First-principles data

When Sc2GeS (#166) is calculated with r2SCAN, the formation energy is -1.52 eV/atom.
We ran r2SCAN0, of the electrons alone, at long wavelengths on Li3Ca2SbO6 (#12) and found that its birefringence is 0.077 and its refractive index is 1.725.
When TaRu2 (103) (#139) is calculated with r2SCAN, the work function is 4.67 eV.
We ran Meep, on r2SCAN+rVV10 with the gap of HSE06 on CdZnSn2Sb4 (#82) and found that its wire-grid extinction ratio at 193 nm is 12.6 dB and its wire-grid transmittance at 193 nm is 30 %.
We ran AMSET without the carriers' screening of phonons (r2SCAN's bands fitted to HSE06's, with spin-orbit coupling) on Sr2Sn (#62) and found that its share of polar phonons in the pure crystal's scattering of electrons at 900 K is 95 %, its ratio of the best axis's peak power factor with electrons at 900 K by AMSET to the worst axis's at that doping is 1.7, its peak power factor with electrons at 900 K by AMSET along the best axis is 19.6 μW/(cm K²), its conductivity with 10¹⁹ electrons per cm³ at 900 K by AMSET is 45 S/cm and its mobility with 10¹⁹ electrons per cm³ at 900 K by AMSET is 27 cm²/(V s).
We ran HSE06 on wurtzite-derived Mg2PN3 and found that its magnetic moment is 0.00 μB/atom.
When Pt3Cd2 (#155) is calculated with r2SCAN, the density is 13.52 g/cm³, the energy above competing phases is 363 meV/atom, the cohesive energy is 3.81 eV/atom and the states at Fermi level is 0.63 per eV per atom.
When Pt5InP (001) (#123) is calculated with r2SCAN, the work function is 5.55 eV.
We ran HSE06, on the structure from r2SCAN on warwickite-type MgGaO(BO3) and found that its electronic permittivity in HSE06 is 3.07.
We ran r2SCAN, with independent particles on LaNi4Pt (#65) and found that its film's extinction coefficient k at 365 nm is 2.72 and its film's refractive index n at 365 nm is 2.04.
We ran r2SCAN on FeCoAl (#156) and found that its magnetic moment is 1.10 μB/atom.
When M'-YTaO4 (P2/c) is calculated with HSE06, the lattice thermal conductivity along a at 300 K by the Boltzmann equation in HSE06 is 6.31 W/(m K), the lattice thermal conductivity along b at 300 K by the Boltzmann equation in HSE06 is 3.88 W/(m K), the lattice thermal conductivity along c at 300 K by the Boltzmann equation in HSE06 is 6.94 W/(m K), the free path beyond which half of the heat is carried at 300 K by the Boltzmann equation in HSE06 is 16.8 nm, the mean lattice thermal conductivity with one isotope of each element at 300 K by the Boltzmann equation in HSE06 is 5.73 W/(m K) and the share of the heat-carrying phonons' scattering that is by four-phonon collisions at 300 K by the Boltzmann equation in HSE06 is 5.1 %.
When Sr3In2P4 (#58) is calculated with HSE06, with r2SCAN's spin-orbit correction, the calculated band gap in the photodiode is 1.31 eV.
When MgAg2Au3 (#65) is calculated with r2SCAN, the magnetic moment is 0.00 μB/atom.
When GeTe2 (I-42d) is calculated with a photodiode's simulation (drift-diffusion, with HSE06's gap and carriers and r2SCAN+rVV10's spectrum), the photodiode bandwidth is 12.90 GHz, the bandwidth-efficiency product is 0.0072 GHz, the saturation current density is 4869.2 A/cm² and the quantum efficiency at 940 nm is 0.00 %.
When Ag4Mo5O17 (#2) is calculated with Boltzmann equation in r2SCAN, the share of the lattice thermal conductivity that is tunnelling between modes at 300 K by the Boltzmann equation in r2SCAN is 51.79 % and the mean width of the phonons, as a share of their frequency, in r2SCAN at 300 K is 5.3 %.
When Hf3Te2 (I4/mmm) is calculated with the bands' velocities (r2SCAN, with PBEsol's spin-orbit correction), the plasma energy in r2SCAN, with any correction for spin-orbit coupling is 2.94 eV.
We ran r2SCAN+rVV10 on CaAs (#189) and found that its formation energy is -1.29 eV/atom.
We ran derived from AMSET without the carriers' screening of phonons (r2SCAN's bands fitted to HSE06's, with spin-orbit coupling), and from the phonons' Boltzmann equation (r2SCAN+rVV10) on Sc4C3 (I-43d) and found that its peak figure of merit with electrons at 300 K for the calculated lattice is 0.0422.
We ran r2SCAN on Ta3GeC2 (#194) and found that its spin polarisation of the current, negative for the minority spin is 0.00 %, its lowest plasma frequency of any direction is 4.60 eV, its highest plasma frequency of any direction is 4.84 eV, its resistivity times mean free path is 13.2 10⁻¹⁶ Ω m², its resistivity times mean free path, along the best axis is 12.4 10⁻¹⁶ Ω m² and its resistivity times mean free path, along the worst axis is 15.1 10⁻¹⁶ Ω m².
When Ge(TeO3)2 (010) (#14) is calculated with r2SCAN, the surface energy is 0.78 J/m2.
We ran r2SCAN+rVV10 on MgHgSi2P4 (#82) and found that its formation energy is -0.32 eV/atom.
We ran r2SCAN on Y3InS6 (#58) and found that its volume is 21.4 Å³/atom.
In the lab, InS (Pnnm) shows a highest zone-centre phonon of 317.6 cm⁻¹ (single crystal, 300 K, Raman scattering). We ran r2SCAN on InS (indium monosulfide) (#139) (remark: without LO-TO splitting) and found that its highest zone-center phonon is 302 cm-1.